Simulation summary

Formula & Symmetry & System & Method & Remark & Result & measured \\
\hline
VPd$_3$ & P6$_3$/mmc & - & MACE-MPA-0 (machine-learned potential) & - & energy of formation -0.2 eV/atom & - \\
Cu4Ga3Sn3 & P3m1 & - & PBEsol & - & calculated band gap 0.0 eV & - \\
La6Bi3PSe2 & C2/m & - & PBEsol & - & volume 31 Å³/atom & - \\
CdSbS$_2$Cl & C2/m & - & PBEsol & - & lowest optical phonon at the zone centre (negative if imaginary) 37.95 cm⁻¹; mean electronic relative permittivity 8.480; long-wavelength refractive index (mean over directions) 2.912 & - \\
Ag$_3$AlGa$_2$S$_6$ & P31c & - & HSE06 & - & density 5.043 g/cm³; mean distance to the nearest neighbour 2.420 Å; lattice constant a 6.155 Å; lattice constant c 13.70 Å & - \\
alpha-Fe2O3 & R-3c & - & r²SCAN & - & lattice constant a 5.093 Å; lattice constant c 13.77 Å; density 5.143 g/cm³; mean distance to the nearest neighbour 1.966 Å; shortest distance from O to its first shell of neighbours 1.966 Å; longest distance from O to its first shell of neighbours 2.124 Å & a = 5.036, c = 13.749 Å (α, hematite), density 5200 kg/m³ (hematite, 293 K) \\
MnCrAl6 & P4/mmm & - & PBEsol & - & volume 14 Å³/atom & - \\
Sn$_2$PtS$_3$Se$_3$ & P3m1 & [1-100] axis strained by +1%, remaining dimensions unchanged & LDA & - & calculated band gap 0.3 eV & - \\
rutile magnesium fluoride & - & - & TM & - & volume 11 Å³/atom & volume 10.87 Å³/atom (diffraction) \\
theta-aluminum oxide & C2/m & shear strain of +2.25% between the [100] and [010] directions & PBEsol & - & hole mass (harmonic mean over directions) 4.194 m_e; energy relative to the unstrained cell 1.793 meV/atom; shear stress 2.707 GPa & - \\
NbMo$_4$Co & F-43m & in the NbFe$_4$Co lattice & r²SCAN & - & Poisson's ratio (Hill average) 0.396; longitudinal speed of sound in a polycrystal 7.608 km/s; transverse speed of sound in a polycrystal 3.156 km/s; elastic Debye temperature 456.9 K & - \\
ordered HfIrCoIn$_{0.5}$Ga$_{0.5}$ & P-4m2 & - & PBEsol & - & volume 15 Å³/atom & - \\
tetragonal LuSb2O4Cl & P4/mmm, tetragonal & - & MACE-MPA-0 (machine-learned potential) & - & shear modulus (Hill average) 46.36 GPa; Young's modulus (Hill average) 117.6 GPa; elastic constant C11 187.6 GPa; elastic constant C12 101.2 GPa; elastic constant C13 34.78 GPa; elastic constant C33 105.1 GPa & - \\
Pd2In3 & P-3m1 & +2.4% biaxial strain in the (0001) plane & HSE06 & - & density of states within about 0.2 eV of the Fermi level 0.254 states/eV per atom & - \\
MgLa2TaO6 & R-3 & -1% biaxial strain in the (11-20) plane & PBEsol & - & density of states within about 0.2 eV of the Fermi level 0.404 states/eV per atom; energy relative to the unstrained cell 2.200 meV/atom; mean in-plane stress, positive in tension -2.829 GPa & - \\
RuWMoO$_8$ & Cm & (100)-plane biaxial strain: +1.5% & PBEsol & doubtful & energy relative to the unstrained cell 8.145 meV/atom & - \\
MgTiN$_2$ & P3m1 & - & HSE06 & - & calculated smallest direct gap 2.988 eV & - \\
scheelite-type potassium pertechnetate & - & - & rSCAN & - & mean electron mass 2.66 m_e & - \\
Ga4AlInN6 & Cmmm & -1.6% uniaxial strain along [001] & PET-OMat-S (machine-learned potential) & without LO-TO splitting & top optical phonon 706 cm-1 & - \\
ZnSeO$_4$ (zinc selenate) & I4$_1$/a & - & r²SCAN & - & density 4.726 g/cm³; mean distance to the nearest neighbour 1.716 Å; lattice constant a 4.442 Å; mean distance from the Se site to its 4 nearest neighbours 1.661 Å & - \\
C$_5$H$_5$Cl$_3$Zr & P2$_1$/m & under 1.5 GPa pressure & r²SCAN+D3(BJ)+SOC & - & volume 13 Å³/atom & - \\
Ba$_5$AgZn$_4$ & P4/mmm & - & r²SCAN & - & density of states within about 0.2 eV of the Fermi level 0.885 states/eV per atom; shear modulus (Hill average) 13.50 GPa; Young's modulus (Hill average) 33.94 GPa; elastic constant C11 37.28 GPa; elastic constant C12 15.80 GPa; elastic constant C13 16.57 GPa & - \\
SiP & Pnnm & at 8 GPa & MACE-MPA-0 (machine-learned potential) & - & volume 16 Å³/atom & SiP (Cmc21) at ambient pressure: volume 20.64 Å³/atom (293 K, diffraction) \\
L12 Pt3In & Pm-3m & +1.6% uniaxial strain along [110] & OFR2 & - & volume 16 Å³/atom & unstrained Pt3In (Pm-3m): volume 15.86 Å³/atom (diffraction) \\